We ran PET-OMAD-S (machine-learned potential) on InGaAlAs3 (Cm) (Cm order with 57% unlike pairs) and found that its bulk modulus is 60 GPa.
We ran PBE+D3(BJ) on ordered In0.75Ga0.25Se (P3m1, #156) and found that its bulk modulus is 27 GPa.
When Co3PdSi8 (Pmmm, #47) is calculated with GFN1-xTB (tight binding), the bulk modulus is 145 GPa.
We ran Tersoff (force field) on carbon (R-3, #148) and found that its bulk modulus is 419 GPa. Experimentally, C (diamond, Fd-3m) has a bulk modulus of 443 GPa.